Formula	Symmetry	Case	Method	Remark	top zone-centre optical mode [cm⁻¹]	experiment
KZnP	P63/mmc	+2% biaxial strain in the (0001) plane	PBE	without LO-TO splitting	279	-
Au3CsSe2	P-3m1	-2.25% biaxial strain in the (10-10) plane, other dimensions held	PBEsol	without LO-TO splitting	248	-
zincblende tantalum monocarbide	-	-	PBEsol	without LO-TO splitting	641	-
ε-titanium dihydride	I4/mmm	-	PET-OMAD-S (machine-learned potential)	without LO-TO splitting	1338	-
CdSe2Zn	P3m1	at 6 GPa	PBEsol	without LO-TO splitting	241	-
tantalum(IV) sulfide	-	freestanding sheet, +1.5% biaxial strain in its plane	PET-OMat-S (machine-learned potential)	without LO-TO splitting	346	-
cubic SrZrO3	Pm-3m	-	PET-MAD-S 1.6 (machine-learned potential)	without LO-TO splitting	557	-
Cd2Hg2STe3	Pm	-	PBEsol	without LO-TO splitting	251	-
C4NbTa3	Cmmm	-	PBEsol	without LO-TO splitting	684	-
tetragonal perovskite barium titanium oxide	-	-1% uniaxial strain along [001]	PBEsol	without LO-TO splitting	511	unstrained BaTiO3 (P4mm): highest zone-centre phonon 515 cm⁻¹ (single crystal, Raman)
PdRuGeSi	Pmn21	-	PET-OMat-S (machine-learned potential)	without LO-TO splitting	378	-
AsCuTe2	P-4m2	-	PET-OMat-S (machine-learned potential)	without LO-TO splitting	170	-
Fe6CoPt	P4/mmm	-	PET-OMat-S (machine-learned potential)	without LO-TO splitting	278	-
Cd6HgSeTe6	Cm	-	PET-OMAD-S (machine-learned potential)	without LO-TO splitting	174	-
AgGaH6K2	Fm-3m	-	MACE-MPA-0 (machine-learned potential)	without LO-TO splitting	1156	-
beryllium	P63/mmc	-0.8% biaxial strain in the (0001) plane	PET-MAD-S 1.6 (machine-learned potential)	without LO-TO splitting	661	-